SevenNet-0 (machine-learned potential) gives CaPbPt3O8 [R3m] an atomic volume of 14 A^3/atom.
PBEsol predicts that orthorhombic CoNi3Si8 [Pmmm, no. 47] (+2.4% [001] uniaxial strain) has an atomic volume of 13 A^3/atom.
SevenNet-0 (machine-learned potential) predicts that monoclinic MgO4Zn3 [Cm, no. 8] (+1% [001] uniaxial strain) has an atomic volume of 12 A^3/atom.
Stillinger-Weber (force field) predicts that zinc-blende CdS [F-43m] (-3% uniaxial strain along [001]) has an atomic volume of 24 A^3/atom. As measured, unstrained CdS (F-43m) has a volume of 24.81 Å³/atom (diffraction).
PBEsol predicts that orthorhombic FeMnNiPt [Pmmm, no. 47] (-1.5% [001] uniaxial strain) has an atomic volume of 12 A^3/atom.
PBE predicts that rhombohedral LuO3Sc [R3m, no. 160] has an atomic volume of 13 A^3/atom.
PET-MAD-S 1.6+D3(BJ) (machine-learned potential) predicts that α-PbO2-type O2Ti (biaxial ε∥ = +1%, (010) plane) has an atomic volume of 10 A^3/atom. In experiments on unstrained O2Ti (P42/mnm), the volume is 10.41 Å³/atom (diffraction).
PBEsol predicts that hexagonal F4KLa [P-6m2, no. 187] has an atomic volume of 14 A^3/atom.